Calculated properties

Task: estimate the PBE+D3(BJ) result for Bi$_2$InSbS$_2$Te$_4$ (Pm, No. 6).
Answer: volume per atom 29.4 Å³ per atom

Task: estimate the GGA-PBEsol result for a Se substitutional on Sb (SeSb) (site 2 of 4) in InGa$_6$Sb$_7$ (Imm2, No. 44) (14.3% Se-doped) (remark: doubtful).
Answer: net spin magnetisation per cell 0.189 μ_B and largest atomic spin magnetic moment 0.044 μ_B

Task: estimate the DFT-LDA result for an ultrathin sheet of 3R-MoSe$_2$ (R3m, No. 160) (1L).
Answer: electron affinity (EA) 4.01 eV

Task: estimate the HSE06@PBE result for the Na$_2$Be$_2$O$_3$(001) surface (P2$_1$/c, No. 14) (d$_{slab}$ = 4.9 Å).
Answer: calculated E$_{gap}$ 4.50 eV

Task: estimate the Stillinger-Weber (force field) result for ordered ZnS$_{0.8}$Te$_{0.2}$ (I-4m2, No. 119).
Answer: minimum optical phonon frequency ω$_{min}$ at the Γ point (imaginary modes negative) 52.02 cm^-1

Task: estimate the GGA-PBE result for the (11-20) surface of GaAlPSb (R3m) (8.3 Å film).
Answer: electron affinity (EA) 4.02 eV

Q: What does PBE+rVV10L give for CaNiZnP$_2$ (I-4m2, No. 119) (remark: doubtful: it includes the strain energy of another functional's geometry)?
A: The formation energy per atom is -0.61 eV atom⁻¹.

Q: What does GGA-PBEsol give for ordered Sn$_{0.25}$Si$_{0.25}$Ge$_{0.5}$ (Cm, No. 8)?
A: The G$_H$ is 41.08 GPa, the Young's modulus (Voigt–Reuss–Hill average) is 101.8 GPa, the enthalpy of mixing ΔH$_{mix}$ from the P63mc end members SiGe and SnGe is 13.35 meV per atom, the Poisson's ratio (Voigt–Reuss–Hill average) is 0.239, the estimated Vickers hardness (empirical correlation) is 6.203 GPa and the longitudinal wave speed c$_L$ in a polycrystal is 4.924 km/s.

Q: What does EAM (force field) give for the (010) surface of WMo3 (Immm) (8.9 Å film)?
A: The surface formation energy is 2.28 J m⁻².

Q: What does HSEsol give for a neutral vacancy on the Si sublattice (VSi) in LuScSi$_2$O$_7$ (C2, No. 5) (33 atoms/cell)?
A: The calculated widest gap in the density of states around E$_F$ is 3.210 eV, the calculated E$_{gap}$ (HOMO-LUMO) is 2.530 eV, the net spin magnetisation per cell is 4 μ_B and the largest atomic spin magnetic moment is 0.920 μ_B.

Task: estimate the r2SCAN meta-GGA result for a neutral Ag antisite on the Au site (AgAu) in PdAuAg$_6$ (P4/mmm, No. 123) (32 atoms/cell).
Answer: DOS near E$_F$ (about ±0.4 eV) 0.240 states/eV per atom

Q: What does PET-OMat-S (machine-learned potential) give for cubic CsCdCl3 (Pm-3m)?
A: The volume per atom is 30.3 Å³ per atom.
Experimentally, it has a volume of 28.12 Å³/atom (diffraction).

Task: estimate the SCAN result for Au4N3Cl3 (C2) (remark: doubtful: it includes the strain energy of another functional's geometry).
Answer: formation energy per atom 0.70 eV atom⁻¹

Q: What does r2SCAN meta-GGA give for the MgBi$_2$O$_6$(100) surface (P4$_2$/mnm, No. 136) (d$_{slab}$ = 4.9 Å)?
A: The electron affinity (EA) is 6.98 eV.

Q: What does RPBE give for the InAs(110) surface (d$_{slab}$ = 13.1 Å)?
A: The calculated E$_g$ (direct) is 0.548 eV.
As measured, bulk InAs (zinc blende, F-43m) has a band gap of 0.36 eV.

Task: estimate the GGA-PBEsol result for the NbMo$_2$(100) surface (Fmmm, No. 69) (d$_{slab}$ = 7.9 Å).
Answer: DOS near E$_F$ (about ±0.2 eV) 1.035 states/eV per atom

Task: estimate the PBE+D3(BJ) result for a P substitutional on Se (PSe) (6-fold site) in ordered Sb$_2$Se$_{1.5}$Te$_{1.5}$ (P-1, No. 2) (1-in-9 replacement).
Answer: ΔE$_{sub}$ 1.05 eV

Q: What does GGA-PBEsol give for N substituting for C (site 2 of 2) in 4H-SiC (P63mc) (1 in 16)?
A: The ΔE$_{sub}$ is -0.26 eV.

Q: What does GGA-PBEsol give for the (110) surface of Fe2CoCu (Pmmm) (8.3 Å film)?
A: The magnetization M is 1.76 μB per atom.

Task: estimate the GGA-PBE result for the ordered Zr$_{0.5}$Hf$_{0.5}$O$_2$(100) surface (I-4m2, No. 119) (d$_{slab}$ = 6.0 Å).
Answer: surface formation energy 0.94 J m⁻²

Task: estimate the PW91 result for the (100) surface of orthorhombic NiGe (Pnma) (10.6 Å film).
Answer: workfunction 4.68 eV

Q: What does mBJ give for Ga$_5$AlN$_6$ (P31m, No. 157)?
A: The calculated E$_{gap}$ is 3.43 eV.

Q: What does GGA-PBEsol give for a neutral Al antisite on the Sc site (AlSc) in MgScAlO$_4$ (R3m, No. 160) (28 atoms/cell)?
A: The mean radial displacement of the defect's first coordination shell (positive outward) is -0.129 angstrom and the largest host-atom relaxation distance is 0.152 angstrom.

Q: What does optB88-vdW give for the (001) surface of rock-salt NbC (Fm-3m) (8.9 Å film)?
A: The calculated E$_{gap}$ is 0.00 eV.
Measurements on bulk NbC (NaCl type, Fm-3m) find a band gap of 0 eV (a metal, no gap).